xenotime YbPO4 was studied in B3LYP, where its volume equals 12 Å^3/atom. Measurements on it find a volume of 11.52 Å³/atom (diffraction). Within r²SCAN, C15 HoIr2 is found to have a volume of 18 Å^3/atom. In the lab, HoIr2 (Fd-3m) shows a volume of 17.51 Å³/atom (diffraction). alpha-SnO in P4/nmm was studied in PBE0, where its volume equals 18 Å^3/atom. As measured, SnO (P4/nmm) has a volume of 17.46 Å³/atom (diffraction). U3Si in I4/mcm was studied in B3LYP, where its volume equals 22 Å^3/atom. Experimentally, it has a volume of 19.77 Å³/atom (diffraction). Within revTPSS, cubic perovskite TlMnCl3 in Pm-3m is found to have a volume of 25 Å^3/atom. AlN was studied in vdW-DF-cx, where its volume equals 11 Å^3/atom. In the lab, it shows a volume of 10.43 Å³/atom (diffraction). Th7Rh3 in P6_3mc, #186 was studied in optB88-vdW, where its volume equals 28 Å^3/atom. Experiment gives Th7Rh3 (P63mc) a volume of 27.40 Å³/atom (diffraction). Within HSEsol, Sr(OH)2 in Pnma, #62 is found to have a volume of 11 Å^3/atom. Within r²SCAN, rhombohedral BiFeO3 in R3c, #161 is found to have a volume of 12 Å^3/atom. When it is measured, the volume is 12.46 Å³/atom (298 K, diffraction). Within PET-OMat (a learned potential that was trained on PBE), at its own relaxed structure and not DFT's, TmAu3 in Pmmn, #59 is found to have a volume of 20 Å^3/atom. As measured, it has a volume of 18.83 Å³/atom (diffraction). Heusler Ni2NbAl was studied in r²SCAN, where its volume equals 13 Å^3/atom. ErSi in Cmcm was studied in RPBE, where its volume equals 21 Å^3/atom. Experiment gives it a volume of 20.52 Å³/atom (diffraction). Within r²SCAN+rVV10, trigonal Te in P3121 is found to have a volume of 34 Å^3/atom. In the lab, it shows a volume of 34.00 Å³/atom (diffraction). Within PBE0, LiZnN in F-43m is found to have a volume of 10 Å^3/atom. Experiment gives it a volume of 9.67 Å³/atom (diffraction). Si was studied in GGA-PBE, where its volume equals 20 Å^3/atom. Experiment gives Si (Fd-3m) a volume of 20.02 Å³/atom (diffraction). Within r²SCAN+D3, Ba2ZnV2O8 in P21/c is found to have a volume of 15 Å^3/atom. As measured, it has a volume of 15.12 Å³/atom (diffraction). Within MS2, B2 IrAl in Pm-3m, #221 is found to have a volume of 13 Å^3/atom. rhombohedral LaAlO3 in R-3c was studied in PBEsol, at 300 K with vibrations, on the crystal relaxed again in that, where its volume equals 11 Å^3/atom. Measurements on it find a volume of 10.85 Å³/atom (diffraction). Bi2O2Se in I4/mmm, #139 was studied in HSEsol, where its volume equals 18 Å^3/atom. In the lab, it shows a volume of 18.49 Å³/atom (diffraction). rutile MgF2 in P42/mnm was studied in OFR2, where its volume equals 11 Å^3/atom. As measured, it has a volume of 10.73 Å³/atom (diffraction). Within HSEsol, 3R-LaCuO2 is found to have a volume of 18 Å^3/atom. In the lab, LaCuO2 (R-3m) shows a volume of 18.10 Å³/atom (diffraction). Ce3Ga3Ge2O10S3 in P-62c, #190 was studied in revPBE, where its volume equals 17 Å^3/atom. Within GGA-PBEsol, defect stannite HgIn2Te4 is found to have a volume of 34 Å^3/atom. As measured, HgIn2Te4 (I-4) has a volume of 33.81 Å³/atom (diffraction). Within r²SCAN+D4, YbCl2 in Pbca, #61 is found to have a volume of 24 Å^3/atom. In the lab, it shows a volume of 25.61 Å³/atom (diffraction).